Computed values

- tetragonal RuCoSi₄ (P4/mmm, no. 123): GGA-PBE energy of formation -0.36 eV per atom
- rhombohedral ZrNb₄C₂N₃ (R3m, no. 160), -0.8% (0001) biaxial strain: GGA-PBEsol lattice constant a 3.118 Å, lattice constant c 38.85 Å, density 8.056 g/cm³, mean distance to the nearest neighbour 2.195 Å, shortest distance from Nb to its first shell of neighbours 2.172 Å, longest distance from Nb to its first shell of neighbours 2.245 Å
- rhombohedral Ru₄GeSi₃ (R3, no. 146), -3% (0001) biaxial strain: PET-OMat-S (machine-learned potential) energy relative to the unstrained cell 30.30 meV/atom, mean in-plane stress, positive in tension -12.25 GPa
- 4H-SiC, +2% (112̄0) biaxial strain: GGA-PBEsol hole mass (harmonic mean over directions) 0.653 m_e, energy relative to the unstrained cell 13.73 meV/atom, mean in-plane stress, positive in tension 10.40 GPa [observed: unstrained SiC (4H, P63mc): hole mass 1 m_e (300 K)]
- tetragonal ThSbSe (P4/nmm, no. 129): GGA-PBEsol elastic constant C33 155.1 GPa, elastic constant C44 38.25 GPa, Poisson's ratio (Hill average) 0.301, longitudinal speed of sound in a polycrystal 3.902 km/s, transverse speed of sound in a polycrystal 2.082 km/s, elastic Debye temperature 234.4 K
- orthorhombic BaS₂ (Cmcm, no. 63): GGA-PBE volume 33.1 Å³ per atom [observed: BaS2 (C2/c): volume 29.04 Å³/atom (diffraction)]
- NaMgF3 (Pm-3m): SevenNet-l3i5 (machine-learned potential) volume 12.4 Å³ per atom [observed: NaMgF3 (Pnma): volume 11.16 Å³/atom (75 K, diffraction)]
- orthorhombic CdMg₃Sn₂O₈ (Imm2, no. 44): MACE-MPA-0 (machine-learned potential) bulk modulus 128 GPa
- tetragonal In₂AlAs₃ (I4̄m2, no. 119), -3.6% (110) biaxial strain, out-of-plane dimension fixed: HSE06@PBE calculated band gap 1.11 eV
- orthorhombic BaSnZr₂O₆ (Pmm2, no. 25): GGA-PBEsol density 6.117 g/cm³, mean distance to the nearest neighbour 2.150 Å, lattice constant a 4.147 Å, lattice constant b 8.307 Å, lattice constant c 4.212 Å, mean distance from the Sn site to its 4 nearest neighbours 2.363 Å
- Ba2ZrTiO6 (Fm-3m), +1% biaxial strain in the (001) plane: PET-OMat-S (machine-learned potential) (remark: without LO-TO splitting) top optical phonon 731 cm⁻¹
- monoclinic Ga₃AlO₆ (Cm, no. 8): GGA-PBE hole mass (harmonic mean over directions) 3.382 m_e